Calculated properties

| Crystal | Space group | System | Functional | Result | experimental value |
|---|---|---|---|---|---|
| PbSnCTe | R3m | - | rVV10 | density 6.284 g/cm³; mean distance to the nearest neighbour 2.419 Å; lattice constant a 4.089 Å; mean distance from the Sn site to its first shell of neighbours 2.112 Å | - |
| monoclinic HfO2 | P2_1/c, No. 14 | -3% strain applied along the [010] axis | GGA-PBE | volume 12 Å³ per atom | unstrained HfO2 (P21/c): volume 11.53 Å³/atom (diffraction) |
| PdTe2 | P-3m1 | - | CHGNet 0.3.0 (machine-learned potential) | volume 25 Å³ per atom | volume 23.90 Å³/atom (113 K, diffraction) |
| Sc2BiSbSe4Te2 | - | free-standing 2D crystal | GGA-PBE | calculated smallest direct gap 1.413 eV | - |